artroeite (H$_2$PbAlO$_2$F$_3$), -1.2% biaxial strain parallel to (001)
functional: DFT-PBE
atomic volume: 11.4 Å³ per atom
experimental value: unstrained H2PbAlO2F3 (P-1): volume = 11.03 Å³/atom (diffraction)

orthorhombic W$_2$O$_3$S$_3$ (Cmmm)
functional: DFT-PBEsol
atomic volume: 18.7 Å³ per atom

rhombohedral V$_3$BiSb (R-3m), +1% biaxial strain parallel to (0001)
functional: DFT-r2SCAN
atomic volume: 18.5 Å³ per atom

orthorhombic In$_4$PAs$_2$Sb (Pmm2)
functional: PET-OMat-S (machine-learned potential)
atomic volume: 30.4 Å³ per atom

SnGe3O8 (P2), -1% uniaxial strain along [001]
functional: DFT-PBEsol
atomic volume: 9.9 Å³ per atom

monoclinic Sc$_3$BN$_4$ (Pm), under 6 GPa pressure
functional: DFT-PBEsol
atomic volume: 11.4 Å³ per atom

monoclinic SnSi$_5$C$_6$ (Cm)
functional: GFN1-xTB (tight binding)
atomic volume: 11.5 Å³ per atom

SiGe (I-4m2), -2.4% biaxial strain in the (001) plane
functional: DFT-PBEsol
atomic volume: 20.7 Å³ per atom

trigonal CdZn$_5$S$_6$ (P3m1)
functional: PBEsol+U
atomic volume: 19.3 Å³ per atom

Cu3Ti-type Cu$_3$Sn
functional: SevenNet-l3i5 (machine-learned potential)
atomic volume: 14.4 Å³ per atom
experimental value: volume = 14.05 Å³/atom (diffraction)

monoclinic RhCu$_2$Al$_6$ (P2/m)
functional: DFT-r2SCAN
atomic volume: 16.2 Å³ per atom

orthorhombic GaAlPSb (Pmm2)
functional: DFT-PBE
atomic volume: 25.4 Å³ per atom

tetragonal Sr$_2$ZrTiO$_6$ (I4/m), [001] axis strained uniaxially by -0.5%
functional: DFT-PBEsol
atomic volume: 12.7 Å³ per atom

C15 TaV2 (Fd-3m)
functional: SevenNet-0 (machine-learned potential)
atomic volume: 15.1 Å³ per atom
experimental value: volume = 15.29 Å³/atom (diffraction)

Li2Mn3GaO8 (R-3m), at 16 GPa
functional: DFT-PBEsol
atomic volume: 8.7 Å³ per atom

tetragonal BST 50/50 (P4/mmm), [100] axis strained uniaxially by +2.4%
functional: RPBE
atomic volume: 13.1 Å³ per atom

hcp aluminium
functional: DFT-PBE
atomic volume: 16.6 Å³ per atom
experimental value: Al (Fm-3m): volume = 16.41 Å³/atom (diffraction)

orthorhombic ZrGeTe$_4$ (Cmc2$_1$)
functional: SevenNet-l3i5 (machine-learned potential)
atomic volume: 32.0 Å³ per atom
experimental value: volume = 29.04 Å³/atom (150 K, diffraction)

monoclinic GaAlP$_2$ (Cm), [010] axis strained uniaxially by -2.25%
functional: SevenNet-0 (machine-learned potential)
atomic volume: 20.7 Å³ per atom

triclinic Ga$_4$Sb$_3$Bi (P1), ordered Cm structure with 42% unlike-atom pairs
functional: DFT-PBEsol
atomic volume: 29.3 Å³ per atom

hexagonal CSi$_5$ (P-6m2), +0.5% biaxial strain parallel to (0001)
functional: DFT-r2SCAN
atomic volume: 16.8 Å³ per atom

Ga2TeSe (P3m1), at 6 GPa
functional: PBE+D3(BJ)
atomic volume: 23.8 Å³ per atom

MgZnO2 (P3m1), +2% biaxial strain in the (0001) plane
functional: PBE+D3
atomic volume: 12.3 Å³ per atom

orthorhombic Al$_2$B$_2$N$_3$As (Pmm2)
functional: PBE+D3(BJ)
atomic volume: 13.3 Å³ per atom